Task: estimate the DFT-PBEsol result for ReRu (R-3m).
Answer: lattice parameter a 2.706 angstrom and unit-cell parameter c 13.23 angstrom

Q: What does rev-vdW-DF2 give for an ultrathin sheet of monoclinic GaSbSe2Te (Cm) (N = 2 layers)?
A: The DOS within ~0.2 eV of E_F is 0.165 states/eV per atom.

Task: estimate the DFT-PBE result for Ga_Si in rhombohedral Ge3N8Si3 (R-3m) (1/6 substitution) (remark: doubtful: it includes the strain energy of another functional's geometry).
Answer: substitutional energy 3.66 eV

Task: estimate the DFT-PBEsol result for Pb substituting for Li in LiZnP (F-43m) (1 in 16).
Answer: lattice parameter a 5.759 angstrom, average bond length at the dopant site (4 nearest neighbors) 2.708 angstrom and ΔV/V (per-atom volumes) 3.870 %

Task: estimate the DFT-PBE result for V_Rh[0] in tetragonal Al4CuRh (I422) (24-atom supercell, referenced to the pure elements).
Answer: ΔE_f 2.71 eV

Q: What does HSE06@PBE give for the (010) surface plane of orthorhombic AlGa2N3 (Imm2) (4.7 Å thick film)?
A: The computed electronic band gap is 2.50 eV.
Experiment gives AlGa2N3 (alloy, P63mc) a band gap of 4.09 eV (film, photoluminescence peak).

Q: What does DFT-PBE give for the (110) surface plane of CdTe (7.0 Å thick film) (remark: doubtful: it includes the strain energy of another functional's geometry)?
A: The surface energy γ is 0.22 J m⁻².

Task: estimate the DFT-r2SCAN result for B2 CaCd.
Answer: average volume per atom 27.9 Å^3/atom